{"compound": "silicon carbide (SiC)", "space_group": "Pmm2, no. 25", "system": "+2.4% biaxial strain in the (010) plane", "method": "r²SCAN", "theoretical band gap [eV]": 0.00, "measured": "unstrained SiC (4H, P63mc): band gap = 3.26 eV (indirect)"}
{"compound": "cubic germanium telluride", "space_group": "Fm-3m, no. 225", "method": "GW (G₀W₀@PBE)", "remark": "doubtful: the gap is so narrow that the bands may be crossed or inverted", "theoretical band gap [eV]": 0.12, "measured": "GeTe (amorphous): optical gap = 0.7 eV (298 K, Tauc extrapolation, optical absorption)"}
{"compound": "WGe2SiO8", "space_group": "Imm2, no. 44", "system": "at 4 GPa", "method": "DFT-LDA", "theoretical band gap [eV]": 0.00}
{"compound": "Cd4S3Se", "space_group": "P3m1, no. 156", "system": "at 3 GPa", "method": "HSE06@PBE", "theoretical band gap [eV]": 1.74}
{"compound": "1T-tin diselenide", "system": "-1.5% biaxial strain in the (0001) plane", "method": "rev-vdW-DF2", "theoretical band gap [eV]": 0.32, "measured": "unstrained SnSe2 (P-3m1): band gap = 1.2 eV (300 K, optical absorption)"}
{"compound": "CuNbS3", "space_group": "R3c, no. 161", "method": "GGA-PBEsol", "theoretical band gap [eV]": 0.18}
{"compound": "HfZr3Si4", "space_group": "Pm, no. 6", "system": "on the lattice of HfTi3Si4", "method": "LAK", "theoretical band gap [eV]": 0.00}
{"compound": "SiPbN2F2", "space_group": "Cmmm", "method": "PBE+D3(BJ)", "theoretical band gap [eV]": 0.00}
{"compound": "Pb2ZrTiO6", "space_group": "R3m", "method": "PBEsol+U", "theoretical band gap [eV]": 2.66}
{"compound": "Tl4GaAlSb6", "space_group": "Pm, no. 6", "method": "r²SCAN", "theoretical band gap [eV]": 0.00}
{"compound": "CuAlSSe", "space_group": "R3m", "system": "-0.75% biaxial strain in the (11-20) plane", "method": "PBEsol+D3(BJ)", "theoretical band gap [eV]": 0.24}
{"compound": "Zr3NbO8", "space_group": "P4/mmm, no. 123", "system": "at 4.5 GPa", "method": "PBE+rVV10L", "theoretical band gap [eV]": 0.00}
{"compound": "MgTiO3", "space_group": "P4mm", "system": "at 15 GPa", "method": "GW (G₀W₀@PBE)", "theoretical band gap [eV]": 3.90, "measured": "MgTiO3 (geikielite, R-3) at ambient pressure: band gap = 3.7 eV"}
{"compound": "InFeNP", "space_group": "Pmm2, no. 25", "system": "-3% biaxial strain in the (001) plane", "method": "rev-vdW-DF2", "theoretical band gap [eV]": 0.00}
{"compound": "zincblende copper(I) chloride", "system": "+2% uniaxial strain along [001], other dimensions held", "method": "GGA-PBEsol", "theoretical band gap [eV]": 0.50, "measured": "unstrained CuCl (F-43m): band gap = 3.5 eV (direct, approximate)"}
{"compound": "ZrGeTe4", "space_group": "Cmc21", "method": "r2SCAN+D3(BJ)", "theoretical band gap [eV]": 0.47, "measured": "optical gap = 0.5 eV (roughly, an indirect gap, at room temperature, from a Tauc plot, on bulk flakes)"}
{"compound": "PbSc2NbO6", "space_group": "R32, no. 155", "method": "GGA-PBEsol", "theoretical band gap [eV]": 0.00}
{"compound": "copper aluminum ditelluride (CuAlTe2)", "space_group": "Amm2, no. 38", "method": "DFT-LDA", "theoretical band gap [eV]": 0.00, "measured": "CuAlTe2 (I-42d): band gap = 2.06 eV (approximate)"}
{"compound": "LaRu3Si2", "space_group": "P6/mmm", "system": "+1% biaxial strain in the (10-10) plane", "method": "r²SCAN", "theoretical band gap [eV]": 0.00, "measured": "unstrained LaRu3Si2 (phase not stated): band gap = 0 eV (a metal, no gap)"}
{"compound": "gallium telluride (GaTe)", "space_group": "R3m, no. 160", "system": "on the lattice of GaSe", "method": "DFT-LDA", "theoretical band gap [eV]": 0.00, "measured": "unstrained GaTe (layered, C2/m): band gap = 1.66 eV (300 K)"}
{"compound": "alpha-lithium aluminate", "space_group": "R-3m, no. 166", "method": "GGA-PBEsol", "theoretical band gap [eV]": 6.08}
{"compound": "Ga2AlN3", "space_group": "Cc", "system": "-1% biaxial strain in the (001) plane", "method": "r²SCAN", "theoretical band gap [eV]": 3.00, "measured": "Ga2AlN3 (alloy, P63mc): band gap = 4.09 eV (film, photoluminescence peak)"}
{"compound": "InGa4AlP6", "space_group": "Cm", "system": "+1% biaxial strain in the (100) plane", "method": "GGA-PBEsol", "theoretical band gap [eV]": 1.26}
{"compound": "GeSiO4", "space_group": "P-421m, no. 113", "system": "+2% biaxial strain in the (001) plane", "method": "r²SCAN", "theoretical band gap [eV]": 3.54}
{"compound": "BaSrZr2O6", "space_group": "R3m", "method": "HSE03", "theoretical band gap [eV]": 4.70}
{"compound": "Ga4AlP5", "space_group": "R3m", "system": "-0.75% biaxial strain in the (0001) plane", "method": "DFT-LDA", "theoretical band gap [eV]": 1.32}
{"compound": "B2AsSb", "space_group": "R3m, no. 160", "system": "-2% uniaxial strain along [0001]", "method": "HSEsol", "theoretical band gap [eV]": 1.28}
{"compound": "Ba2PbTi3O9", "space_group": "P4/mmm, no. 123", "system": "at 5 GPa", "method": "LAK", "theoretical band gap [eV]": 2.47}
{"compound": "LuOs3B2", "space_group": "P6/mmm, no. 191", "system": "+1.6% biaxial strain in the (10-10) plane, other dimensions held", "method": "r²SCAN", "theoretical band gap [eV]": 0.00, "measured": "unstrained LuOs3B2 (CaCu5 type, P6/mmm): band gap = 0 eV (a metal, no gap)"}
{"compound": "La2NiIn5Ga5", "space_group": "I-4m2", "system": "+0.8% biaxial strain in the (001) plane", "method": "WC", "theoretical band gap [eV]": 0.00}
{"compound": "rutile-type calcium bromide", "space_group": "P42/mnm, no. 136", "method": "GW (G₀W₀@PBE)", "theoretical band gap [eV]": 6.62}
{"compound": "wurtzite boron arsenide", "system": "+1% biaxial strain in the (0001) plane", "method": "HSE06@PBE", "theoretical band gap [eV]": 1.76, "measured": "unstrained BAs (zincblende, F-43m): band gap = 1.82 eV"}